Computed values

formula  symmetry  system  method  remark  calculated Eg (optical) [eV]  observed
K2CuIn3Se6  C2/c  on the r2SCAN+rVV10 structure  G0W0 and the Wannier-Mott model, for the lowest exciton, which may be dark or indirect  with the binding by the Wannier–Mott model  2.02  -
CsCuS6  P-1, no. 2  after r2SCAN+rVV10 structural relaxation  G0W0 and the Bethe-Salpeter equation, for the lowest exciton, which may be dark or indirect  estimated for the indirect exciton, with the direct one at 1.98 eV  1.82  band gap 2.2 eV
ceria (cerium(IV) oxide)  Fm-3m, no. 225  based on the r2SCAN crystal structure  r²SCAN with independent particles and G0W0's gap, where absorption reaches 1 per μm  by direct transitions alone, 0.13 eV above the indirect gap  3.38  band gap 3.2 eV (fluorite, single crystal, UV-visible absorption)
disodium hexatitanate  C2/m, no. 12  based on the r2SCAN crystal structure  G0W0 and the Bethe-Salpeter equation, for the lowest exciton, which may be dark or indirect  -  3.81  band gap 3.5 eV (powder)
tetragonal BaTiO3  P4mm  on the r2SCAN structure  G0W0 and the Bethe-Salpeter equation, for the lowest exciton, which may be dark or indirect  estimated for the indirect exciton, with the direct one at 3.52 eV  3.02  band gap 3.2 eV (tetragonal, approximate)
marcasite-type ruthenium diantimonide  Pnnm, no. 58  based on the r2SCAN crystal structure  G0W0 and the Wannier-Mott model, for the lowest exciton, which may be dark or indirect  estimated for the indirect exciton, with the direct one at 0.82 eV, and with the binding by the Wannier–Mott model  0.37  band gap 0.29 eV (marcasite, single crystal, electrical resistivity)
Pb3BiV3O12  Cc, no. 9  based on the r2SCAN crystal structure  G0W0 and the Bethe-Salpeter equation, for the lowest exciton, which may be dark or indirect  estimated for the indirect exciton, with the direct one at 3.56 eV  3.45  -
Hg3AsS4Br  P63mc  on the r2SCAN structure  G0W0 and the Wannier-Mott model, for the lowest exciton, which may be dark or indirect  estimated for the indirect exciton, with the direct one at 2.81 eV, and with the binding by the Wannier–Mott model  2.55  band gap 2.43 eV (optical absorption)
rutile (titanium(IV) oxide)  -  based on the r2SCAN crystal structure  G0W0 and the Bethe-Salpeter equation, for the lowest exciton, which may be dark or indirect  -  2.98  band gap 3.0 eV (rutile, bulk)
chalcopyrite copper indium ditelluride  -  after r2SCAN+rVV10 structural relaxation  G0W0 and the Wannier-Mott model, for the lowest exciton, which may be dark or indirect  with the binding by the Wannier–Mott model  0.97  band gap 0.97 eV (chalcopyrite, single crystal, 1.1e+17 carriers per cm³, 300 K, n-type, annealed in In, optical absorption)